When TiCo3 [Fm-3m] is calculated with DFT-r2SCAN, the calculated energy band gap is 0.00 eV.
We ran DFT-r2SCAN on MnSiN₂ (manganese silicon nitride) [Pna2₁, No. 33] and found that its calculated energy band gap is 2.48 eV. As measured, MnSiN2 (Pna21) has a band gap of 3.5 eV (powder, diffuse reflectance).
We ran r²SCANh on BaCrS₂ [P4/nmm, No. 129] and found that its calculated energy band gap is 0.77 eV.
We ran DFT-HSE06 on BeAl₂O₄ (beryllium aluminate) [Fd-3m, No. 227] and found that its calculated energy band gap is 8.64 eV. In experiments on BeAl2O4 (Pnma), the band gap is 9.0 eV (approximate value).
When SrSi(BO3)2 [I-42d] is calculated with DFT-r2SCAN, the calculated energy band gap is 5.62 eV.
When BaCaSiO4 [I-4] is calculated with DFT-HSE06, the calculated energy band gap is 5.89 eV.
We ran r²SCAN+rVV10 on KBa4Sb3O [I4/mcm] and found that its calculated energy band gap is 1.30 eV.
When Ag6Mo2O7IF3 [P3m1] is calculated with DD-r²SCANH with spin-orbit coupling, the calculated energy band gap is 3.59 eV.
When CsCl-type nickel monoaluminide is calculated with DFT-r2SCAN, the calculated energy band gap is 0.00 eV. Experiment gives it a band gap of 0 eV (CsCl structure, metallic, no gap).
When BaLa₂ZnO₅ [I4/mcm, No. 140] is calculated with DFT-HSE06, the calculated energy band gap is 4.66 eV. When it is measured, the optical gap is 4.7 eV (roughly, from a Tauc plot for an indirect gap, at an unstated temperature, by diffuse reflectance, on a powder).
When high-temperature hexagonal barium aluminate is calculated with DFT-HSE06, the calculated energy band gap is 5.61 eV. In the lab, BaAl2O4 (P63) shows an optical gap of 6.5 eV (roughly, at 10 K, by ultraviolet excitation spectroscopy, on a powder).
When anti-Ruddlesden-Popper Ca₄Sb₂O [I4/mmm, No. 139] is calculated with DFT-HSE06, the calculated energy band gap is 1.54 eV.
We ran DFT-HSE06 on Ruddlesden-Popper Ba2ZrO4 [I4/mmm] and found that its calculated energy band gap is 4.61 eV.
When BaLaO(BO₃) [P-42₁m, No. 113] is calculated with DFT-HSE06, the calculated energy band gap is 4.12 eV.
We ran DFT-HSE06 on BaSr2GaO4F [I4/mcm] and found that its calculated energy band gap is 5.74 eV.
We ran DFT-r2SCAN on BaGaON [P2₁, No. 4] (spin polarisation off) and found that its calculated energy band gap is 2.50 eV.
When FeAlO₃ [R3c, No. 161] is calculated with r²SCAN+U, the calculated energy band gap is 2.77 eV.
When BaSrAlF₇ [P4/nmm, No. 129] is calculated with DFT-HSE06, the calculated energy band gap is 8.52 eV.
We ran r²SCAN+U on AgFeO₂ (silver ferrite) [I-42d, No. 122] and found that its calculated energy band gap is 1.03 eV. Measurements on AgFeO2 (3-layer polytype, R-3m) find an optical gap of 1.82 eV (powder, diffuse reflectance).
We ran DFT-HSE06 on tetragonal perovskite strontium hafnate and found that its calculated energy band gap is 5.72 eV. Experimentally, SrHfO3 (cubic perovskite, Pm-3m) has a band gap of 6.1 eV.